{"compound": "RuCu2Al3", "space_group": "P4/mmm", "method": "HSE06", "volume [Å³/atom]": 13.2}
{"compound": "Zr2NbMoN4", "space_group": "Pmm2", "method": "PBEsol", "volume [Å³/atom]": 10.9}
{"compound": "Sr2IrPtC2", "space_group": "Pmmm", "method": "r²SCAN", "volume [Å³/atom]": 19.9}
{"compound": "Mg2Si", "space_group": "Fm-3m", "system": "+1.2% uniaxial strain along [001]", "method": "r²SCAN+rVV10", "volume [Å³/atom]": 21.2, "experiment": "unstrained Mg2Si (Fm-3m): volume = 21.34 Å³/atom (diffraction)"}
{"compound": "Zr2RuIn", "space_group": "P4/mmm", "system": "at 4 GPa", "method": "WC", "volume [Å³/atom]": 18.9}
{"compound": "Bi2SSeTe", "space_group": "P21/m", "method": "PET-OMat-S+D3(BJ) (machine-learned potential)", "volume [Å³/atom]": 29.5}
{"compound": "antiperovskite Mn3ZnN", "method": "r²SCAN", "volume [Å³/atom]": 12.4, "experiment": "volume = 11.88 Å³/atom (diffraction)"}
{"compound": "Mg4PdTl", "space_group": "I422", "method": "r²SCAN", "volume [Å³/atom]": 21.1}
{"compound": "Ta8Al", "space_group": "I4/mmm", "method": "r²SCAN", "volume [Å³/atom]": 17.8}
{"compound": "Nb3W5", "space_group": "Cmmm", "method": "r²SCAN", "volume [Å³/atom]": 16.6}
{"compound": "RaSrBr4", "space_group": "R-3m", "method": "PET-MAD-S 1.6+D3(BJ) (machine-learned potential)", "volume [Å³/atom]": 36.8}
{"compound": "C40 CrSi2", "system": "under uniaxial strain of -2.4% in the [0001] direction", "method": "PET-OMAD-S+D3(BJ) (machine-learned potential)", "volume [Å³/atom]": 11.1, "experiment": "unstrained CrSi2 (P6422): volume = 12.02 Å³/atom (diffraction)"}
{"compound": "B4P2AsSb", "space_group": "P-4m2", "system": "under uniaxial strain of -3% in the [001] direction", "method": "GFN1-xTB (tight binding)", "volume [Å³/atom]": 13.1}
{"compound": "hexagonal WO3", "space_group": "P6/mmm", "method": "r²SCAN", "volume [Å³/atom]": 14.9, "experiment": "volume = 14.99 Å³/atom (diffraction)"}
{"compound": "NaAcSbH", "space_group": "P-6m2", "system": "under uniaxial strain of +2% in the [0001] direction", "method": "r²SCAN", "volume [Å³/atom]": 24.1}
{"compound": "Au3GeBi2", "space_group": "I4/mmm", "method": "OFR2", "volume [Å³/atom]": 22.9}
{"compound": "BaIr2As2", "space_group": "I4/mmm", "method": "AM05", "volume [Å³/atom]": 20.9}
{"compound": "LuGeS", "space_group": "P4/nmm", "method": "MACE-MPA-0 (machine-learned potential)", "volume [Å³/atom]": 19.4}
{"compound": "ordered Mg0.5Cd0.5O", "space_group": "R-3m", "method": "SCAN", "volume [Å³/atom]": 11.1}
{"compound": "TiPtAg", "space_group": "I4mm", "method": "OFR2", "volume [Å³/atom]": 15.9}
{"compound": "La3YO8", "space_group": "Cm", "method": "r²SCAN", "volume [Å³/atom]": 14.8}
{"compound": "Ti5Pb", "space_group": "Cmmm", "method": "GAM", "volume [Å³/atom]": 18.5}
{"compound": "Hf8Ga2SiGe", "space_group": "P422", "method": "BEEF-vdW", "volume [Å³/atom]": 19.5}
{"compound": "AgPS", "space_group": "Pnma", "system": "at 4.5 GPa", "method": "r²SCAN", "volume [Å³/atom]": 19.5}
{"compound": "MgCd3SeTe3", "space_group": "P3m1", "system": "under uniaxial strain of +1.5% in the [11-20] direction", "method": "r²SCAN", "volume [Å³/atom]": 33.4}
{"compound": "LaPd4Al3", "space_group": "R-3m", "method": "SG4", "volume [Å³/atom]": 17.3}
{"compound": "CoPtSi4", "space_group": "P4/mmm", "system": "at 9 GPa", "method": "LDA", "volume [Å³/atom]": 13.3}
{"compound": "CdAlSbSe", "space_group": "R3m", "system": "(0001)-plane biaxial strain: -1%", "method": "CAM-B3LYP", "volume [Å³/atom]": 28.6}
{"compound": "BeZn3Te4", "space_group": "P-4m2", "method": "r²SCAN+D3(BJ)", "volume [Å³/atom]": 26.5}
{"compound": "Nb", "space_group": "Fddd", "system": "(010)-plane biaxial strain: +1.5%", "method": "HSE06", "volume [Å³/atom]": 18.4, "experiment": "unstrained Nb (Im-3m): volume = 17.98 Å³/atom (diffraction)"}
{"compound": "RbLi2BiBr3Cl3", "space_group": "P1", "system": "(100)-plane biaxial strain: +1%", "method": "PBEsol", "volume [Å³/atom]": 31.8}
{"compound": "In5Al2P4As3", "space_group": "R3m", "method": "PBEsol", "volume [Å³/atom]": 25.0}